Formula, Symmetry, System, Method, Result, experiment
Cd2GeSiO6, R3, -, HSE06@PBE, computed direct band gap 3.763 eV, -
LaNaPI, P4/mmm, cell parameters taken from NaLaAsI, PBE, bulk elastic modulus 34 GPa, -
perovskite-type RbNbO3, Amm2, -, MACE-MPA-0 (machine-learned potential), volume 15 Å^3/atom, "volume 13.63 Å³/atom (300 K, diffraction)"
MgZn, Pmma, -, BLYP, density of states N(E) averaged over approximately E_F ± 0.2 eV 0.296 states/eV per atom; average v_F 9.739 10⁵ m/s, -